DFT results

Fe2CoSi (Pmmm)
functional: DFT-r2SCAN
saturation magnetization: 1.52 T
spin polarization at the Fermi level: -17 %
measured: Fe2CoSi (F-43m): saturation moment per atom 1.3 μB (polycrystal, 1.8 K, SQUID magnetometry)

C5H6N4O (P21/c)
functional: r2SCAN+rVV10
hole effective mass along the b axis: 4.5 m_e
effective mass of holes at 4° to the a-axis: 15 m_e
hole effective mass at 4° from the c* axis: 37 m_e

ZrTiIr2As2 (Pm)
functional: DFT-r2SCAN
effective mass of holes at 7° to the a-axis: 0.60 m_e
hole effective mass along the b axis: 0.66 m_e
hole effective mass at 7° from the c* axis: 0.68 m_e

BaMnAlF7 (C2/c)
functional: r2SCAN+U
elastic constant C44: 27.8 GPa
elastic constant C55: 29.2 GPa
elastic constant C66: 29.2 GPa
elastic constant C15: -8.8 GPa
elastic constant C25: -2.9 GPa
elastic constant C35: 4.5 GPa

ordered Hf0.5Ti0.5Rh (P4/mmm)
functional: DFT-r2SCAN
absolute value of eQV_zz/h at the titanium nucleus: 6.52 MHz
highest zero-field quadrupole resonance frequency of the Ti nuclei: 1.40 MHz
EFG tensor eigenvalue Vzz for Rh: -4.29 ×10²¹ V/m²
electric field gradient asymmetry η at the rhodium nucleus: 0.00

NbCr4Sn (F-43m)
functional: DFT-r2SCAN
ΔHf: 0.2 eV atom⁻¹

CsLi2F3 (Cmcm)
functional: DFT-r2SCAN
E_above_hull: 47 meV per atom
cohesion energy: 4.10 eV atom⁻¹
ρ_calc: 3.48 g/cm3

MgAu3Zn2 (Cmmm)
functional: DFT-r2SCAN
Drude plasma energy ħΩ_p: 7.62 eV
RMS Fermi velocity: 12.5 ×10⁵ m/s
ρλ: 11.0 ×10⁻¹⁶ Ω m²
minimum plasma frequency: 7.36 eV
ħω_p (max): 8.07 eV
best-axis ρλ: 10.0 ×10⁻¹⁶ Ω m²

MnPt9Ga2 (P4/mmm)
functional: DFT-r2SCAN
net spin moment: 0.4 μB/atom

BaZrTe3 (Pnma)
functional: r2SCAN+rVV10 shifted to the HSE06 gap
index of refraction along a at a wavelength of 589 nm: 3.47
index of refraction along b at a wavelength of 589 nm: 4.74
refractive index n in the crystallographic c direction at λ = 589 nm: 3.69

Tl3Bi2TiTe6 (C2/m)
functional: r2SCAN+rVV10
absolute value of eQV_zz/h at the titanium nucleus: 35.8 MHz
highest zero-field quadrupole resonance frequency of the Ti nuclei: 7.51 MHz

YMg2In3 (Cmmm)
functional: DFT-r2SCAN
cell volume per atom: 24 A^3/atom

YAu2Zn6 (P4/mmm)
functional: DFT-r2SCAN
ε1 at 633 nm: -12
Im(ε) at 633 nm: 27

CaSiAs2 (I-42d)
functional: DFT-r2SCAN
energy separation ΔE to the next valence band: 1.22 eV

Zr6PtGa (Pm-3)
functional: DFT-r2SCAN
⟨q_Bader⟩(Zr): 0.71 e
⟨q_Bader⟩(Pt): -2.62 e
⟨q_Bader⟩(Ga): -1.62 e

La3Cu2AmO8 (P4mm)
functional: r2SCAN+U
total DOS at the Fermi energy calculated with SOC: 0.38 per eV per atom